First-principles data

According to HSE06, ordered Cd₀.₅Hg₀.₅S in #166 has a calculated minimum direct band gap of 1.715 eV.

According to HSE06, GeTe₂ in #122 has a calculated minimum direct band gap of 0.917 eV.

According to HISS, a 2D slab of SnZnTe₂ in #186 (number of layers: 1) has a calculated minimum direct band gap of 1.991 eV.

According to PBEsol, the ordered SnS₀.₂Se₀.₈(100) surface in #12 (film thickness 6.0 Å) has a calculated minimum direct band gap of 0.627 eV.

At the HSE06 level, the MgY₂F₈(010) surface in #12 (film thickness 10.5 Å) shows a calculated minimum direct band gap of 8.258 eV.

At the HISS+SOC level, the half-Heusler LiZnAs(110) surface (film thickness 8.3 Å) shows a calculated minimum direct band gap of 1.972 eV. Measurements on bulk LiZnAs (F-43m) find a band gap of 1.5 eV (direct).

At the HSE06 level, the Li₂SrAg₂P₂(101̄1) surface in #166 (film thickness 3.7 Å) shows a calculated minimum direct band gap of 0.640 eV.

At the HISS level, the CdInAsS(112̄0) surface in #160 (film thickness 12.7 Å) shows a calculated minimum direct band gap of 1.965 eV.

According to HSE06, the ordered SrS₀.₈Se₀.₂(100) surface in #12 (film thickness 12.3 Å) has a calculated minimum direct band gap of 1.595 eV.

According to GW (G0W0@r²SCAN), the wolframite-type ScTaO₄(110) surface (film thickness 7.3 Å) has a calculated minimum direct band gap of 6.356 eV.

According to HSE12+SOC, the YBiV₂O₈(100) surface in #119 (film thickness 10.8 Å) has a calculated minimum direct band gap of 4.394 eV. As measured, bulk Bi0.5Y0.5VO4 (alloy, I41/amd) has a band gap of 2.7 eV (diffuse reflectance onset).

At the LDA level, the beta-Mg₂Si(111) surface (film thickness 14.6 Å) shows a calculated minimum direct band gap of 1.179 eV. Experiment gives bulk Mg2Si (Fm-3m) a smallest direct gap of 2.17 eV.

At the WC level, Ba2SnTe3 in C2/c shows a calculated minimum direct band gap of 1.858 eV.

According to HSE06, the Pb₃Sn₂SeTe₄(110) surface in #139 (film thickness 12.6 Å) has a calculated minimum direct band gap of 0.881 eV.

At the r²SCAN+D3(BJ)-ATM level, a sheet of RhTeBr in C2/m (2 layers) shows a calculated minimum direct band gap of 1.077 eV.

According to HSE06, the (100) surface of Mg2CdZn2S5 in I-4m2 (7.8 Å film) has a calculated minimum direct band gap of 3.401 eV.

According to HSE06, the (11-20) surface of NaLuPo2 in R-3m (8.8 Å film) has a calculated minimum direct band gap of 1.945 eV.

According to HSE06, the Sr₂HfS₄(100) surface in #55 (film thickness 7.3 Å) has a calculated minimum direct band gap of 2.177 eV.

At the HISS level, ordered Cd₀.₄Zn₀.₆S in #5 shows a calculated minimum direct band gap of 3.191 eV.

At the HISS level, SrAgP in #194 shows a calculated minimum direct band gap of 1.279 eV.

According to HSE06, the ordered Mg₀.₅Zn₀.₅O(100) surface in #59 (film thickness 6.0 Å) has a calculated minimum direct band gap of 2.480 eV. In experiments on Mg0.5Zn0.5O (alloy, P63mc), the band gap is 4.5 eV (film).

At the PBEsol level, the SrCF(010) surface in #12 (film thickness 8.1 Å) shows a calculated minimum direct band gap of 3.256 eV.

According to TASK, Tl₂TiO₃ in #62 (remark: doubtful: the cells may differ in a second way, such as a distortion that only some of them made, so their differences needn't come from the stated change) has a calculated minimum direct band gap of 3.104 eV.

According to HSE06, the Cs₂Ga₃(101) surface in #139 (film thickness 5.8 Å) has a calculated minimum direct band gap of 0.666 eV.